Computed values

low cristobalite (silicon(IV) oxide), (100) surface, film thickness 7.5 Å; r2SCAN+rVV10; calculated band gap: 6.34 eV [observed: bulk SiO2 (phase not stated): band gap = 9.0 eV (300 K)]
rhombohedral ZnCdSe2 (space group R3m), neutral zinc vacancy (V_Zn), 28-site supercell, all Δμ = 0 relative to the elemental phases; PBEsol; formation energy: 3.17 eV
ε-indium(II) selenide (space group P-6m2), two-dimensional structure, 1L; HSE06@PBE; calculated band gap: 2.32 eV [observed: InSe (P-6m2): optical gap = 1.9 eV (film, 2 layers, 300 K, photoluminescence)]
monoclinic SiGe (space group Cm), bismuth dopant on a germanium site (Bi_Ge) (next to 1 Ge and 3 Si), 1-in-18 replacement; r2SCAN; calculated widest gap near the Fermi level: 0.590 eV; calculated gap between filled and empty levels: 0.000 eV [observed: Si0.5Ge0.5 (alloy, amorphous): optical gap = 1.45 eV (film, hydrogenated a-Si,Ge:H, about 50 at.% Ge, glow discharge, Tauc plot)]
rhombohedral Al5BN6 (space group R3), neutral aluminum vacancy (V_Al) (site 2 of 3), calculated in a cell of 48 atoms; PBEsol; net spin moment of the cell: 3 μB; largest spin moment on one atom: 0.368 μB
hexagonal Hf3Nb2Ga3 (space group P6_3/mcm), neutral antisite niobium on the gallium sublattice (Nb_Ga), 32-site supercell, all Δμ = 0 relative to the elemental phases; PET-OMat-S (machine-learned potential); formation energy: 1.98 eV
cubic Sr3In (space group Fm-3m); PBE; bulk modulus: 17 GPa
(11-20)-oriented rhombohedral GaAlNP surface (space group R3m), film thickness 3.5 Å; LDA; surface energy: 0.62 J/m2
2H-copper aluminum dioxide (space group P6_3/mmc), neutral antisite copper on the aluminum sublattice (Cu_Al), calculated in a cell of 32 atoms; PBEsol (remark: doubtful: the moment doesn't fit the electron count, so bands are partly filled on this k-mesh); net spin moment of the cell: 0.560 μB; largest spin moment on one atom: 0.296 μB
orthorhombic PdSn4 (space group Ccce); LAK (remark: doubtful); density of states within about 0.4 eV of the Fermi level: 0.391 states/eV per atom
1T-Nb2CS2, two-dimensional structure, 3 ML; LDA; density of states within about 0.2 eV of the Fermi level: 0.280 states/eV per atom
orthorhombic TiW2HfSi4 (space group Pmm2), neutral antisite titanium on the hafnium sublattice (Ti_Hf), 32-site supercell, all Δμ = 0 relative to the elemental phases; LDA; formation energy: -0.22 eV
2H β-gallium monoselenide, two-dimensional structure, 1L; HSE06; calculated smallest direct gap: 3.056 eV [observed: bulk GaSe (P63/mmc): smallest direct gap = 1.97 eV (powder, diffuse reflectance)]
rhombohedral Zr2MoRh3 (space group R-3m), niobium dopant on a zirconium site (Nb_Zr), -1.5% biaxial strain in the (0001) plane (cubic {111}), 1 in 8 substituted; PBE; substitution energy: 0.93 eV
Co (space group Fm-3m), neutral Co vacancy, 27-atom cell, from the pure elements; PBEsol; formation energy: 2.04 eV [observed: Co (fcc, Fm-3m): vacancy formation energy = 1.25 eV (polycrystal, 833 to 1333 K, inferred from quenched-in internal friction, attribution to single vacancies uncertain, quenching)]
TiPdSi2 (space group Pmc21), neutral Ti vacancy, 32-atom cell, from the pure elements; PBEsol; formation energy: 1.70 eV